{"formula": "BaSrZr2O6", "sg": "P4/mmm", "xc": "WC", "theoretical minimum direct band gap [eV]": 3.466}
{"formula": "GaSBr", "sg": "Pmmn, no. 59", "case": "-2.4% uniaxial strain along [010]", "xc": "GW (G0W0 from PBE)", "theoretical minimum direct band gap [eV]": 2.305}
{"formula": "WGePbO₆", "sg": "P2, no. 3", "case": "at 2 GPa", "xc": "GLLB-SC", "theoretical minimum direct band gap [eV]": 4.812}
{"formula": "ZrPtSe4", "sg": "P21/m", "xc": "HSE06", "theoretical minimum direct band gap [eV]": 1.015}
{"formula": "K₂AuSbCl₆", "sg": "Fm3̄m, no. 225", "xc": "mBJ", "theoretical minimum direct band gap [eV]": 2.031}
{"formula": "TiO2", "sg": "P3121", "case": "on the lattice of GeO2", "experiment": "unstrained TiO2 (anatase, I41/amd): smallest direct gap = 3.98 eV (experiment quoted from earlier work)", "xc": "HSEsol", "theoretical minimum direct band gap [eV]": 5.296}
{"formula": "BaZrO₂Se", "sg": "P4/mmm, no. 123", "xc": "r2SCAN", "theoretical minimum direct band gap [eV]": 2.449}
{"formula": "beta-SiC", "experiment": "smallest direct gap = 6.0 eV (cubic, 300 K)", "xc": "HSE06", "theoretical minimum direct band gap [eV]": 5.682}
{"formula": "phenacite-type Ge₃N₄", "case": "-0.5% biaxial strain in the (0001) plane", "xc": "HSE06", "theoretical minimum direct band gap [eV]": 3.347}
{"formula": "Sc3GaN4", "sg": "P4/mmm", "xc": "r2SCAN", "theoretical minimum direct band gap [eV]": 0.641}
{"formula": "InAl₃O₆", "sg": "R3, no. 146", "xc": "HSE06@PBE", "theoretical minimum direct band gap [eV]": 5.508}
{"formula": "Pb2HfTiO6", "sg": "I4mm", "xc": "LDA", "theoretical minimum direct band gap [eV]": 2.533}
{"formula": "SnGeSi₂O₈", "sg": "P1, no. 1", "case": "-0.8% uniaxial strain along [001]", "xc": "HSE06@PBE", "theoretical minimum direct band gap [eV]": 4.839}
{"formula": "In₂Ga₃As₅", "sg": "C2, no. 5", "experiment": "Ga0.6In0.4As (alloy, F-43m): band gap = 0.9 eV (polycrystal, direct, n-type, extrapolated to 0 K, optical absorption)", "xc": "PBEsol", "remark": "doubtful: the gap is so narrow that the bands may be crossed or inverted", "theoretical minimum direct band gap [eV]": 0.038}
{"formula": "zinc-blende CdS", "sg": "F-43m", "case": "-1.5% biaxial strain in the (111) plane", "experiment": "unstrained CdS (sphalerite, F-43m): band gap = 2.42 eV (298 K)", "xc": "HSE06@PBE", "theoretical minimum direct band gap [eV]": 1.891}
{"formula": "anti-CdCl2-type Cs2O", "sg": "R-3m", "case": "+1% biaxial strain in the (0001) plane", "experiment": "unstrained Cs2O (R-3m): smallest direct gap = 2.2 eV (powder, 4.2 K, optical absorption)", "xc": "WC", "theoretical minimum direct band gap [eV]": 1.435}
{"formula": "Zn₅Se₃Te₂", "sg": "Imm2, no. 44", "xc": "PBE+D3(BJ)", "theoretical minimum direct band gap [eV]": 0.812}
{"formula": "Ca₂ScNbO₆", "sg": "P4/mmm, no. 123", "xc": "revPBE", "theoretical minimum direct band gap [eV]": 1.516}
{"formula": "BiFeO3", "sg": "R3c", "case": "spins alternating (0001) planes", "xc": "PBEsol", "theoretical minimum direct band gap [eV]": 0.860}
{"formula": "MgZn₃S₂Se₂", "sg": "Cm, no. 8", "xc": "mBJ", "theoretical minimum direct band gap [eV]": 3.119}
{"formula": "AsI₃", "sg": "R3̄, no. 148", "xc": "r2SCAN", "theoretical minimum direct band gap [eV]": 2.442}
{"formula": "MgGeHf2O6", "sg": "R3", "xc": "HSE06", "theoretical minimum direct band gap [eV]": 4.083}
{"formula": "RuSi", "sg": "P2₁3, no. 198", "case": "on the lattice of CoSi", "xc": "r2SCAN", "theoretical minimum direct band gap [eV]": 0.320}
{"formula": "B₄AsSb₃", "sg": "P4̄m2, no. 115", "xc": "LDA", "theoretical minimum direct band gap [eV]": 0.764}